DFT results

Ni₄Mn₃Al in Im-3m
functional: PBEsol
volume: 11.8 Å³/atom

SrLa in P-6m2
functional: AM05
volume: 42.0 Å³/atom

rock salt potassium fluoride, under uniaxial strain of -2% in the [001] direction
functional: revPBE+D3(BJ)
volume: 19.0 Å³/atom
measured: unstrained KF (Fm-3m): volume = 19.11 Å³/atom (diffraction)

Zr₃CN₂ in C2/m, ordered C2/m structure with 44% unlike-atom pairs
functional: SevenNet-l3i5 (machine-learned potential)
volume: 12.6 Å³/atom

RbPb₂AsBr₂ in P-6m2
functional: PET-OMat-S (machine-learned potential)
volume: 35.0 Å³/atom

InGa₂PSb₂ in I-4m2
functional: PBEsol
volume: 27.4 Å³/atom

Sn₄SSe₂Te in Pmm2, -2% (001) biaxial strain
functional: PBEsol
volume: 26.2 Å³/atom

AgCoAsCl in R3m
functional: MACE-MPA-0 (machine-learned potential)
volume: 18.3 Å³/atom